Computed values

formula	space group	system	functional	V/N [Å³ per atom]	measured
sodium strontium gallium arsenide (Na₃Sr₃GaAs₄)	P6₃mc	-	r2SCAN	27	volume = 27.33 Å³/atom (diffraction)
titanium beryllium telluride (Ti₆BeTe₂)	P6̄2m	-	r2SCAN	17	-
NiGeSe	P213	-	r2SCAN	16	-
As₂H₄KNa	C2	-	r2SCAN+rVV10	18	-
LiSc3C4	Immm	-	r2SCAN	12	-
copper iridium oxide (Cu₂IrO₃)	C2/m	-	r2SCAN	12	-
lithium beryllium fluoride (LiBe₂F₅)	C2	-	r2SCAN+rVV10	11	-
As₂F₈Hg₃O₂	P1̄	no spin	r2SCAN+rVV10	15	-
lithium strontium tin sulfide (Li₂SrSnS₄)	I4̄2m	-	PBEsol	22	volume = 21.94 Å³/atom (296 K, diffraction)
lithium bismuth bromide (Li₃BiBr₆)	R3	-	r2SCAN	27	-
BrClTl₂	Fm3̄m	-	r2SCAN+rVV10	29	-
Y3Cu4Ge4	Immm	-	PBEsol	17	-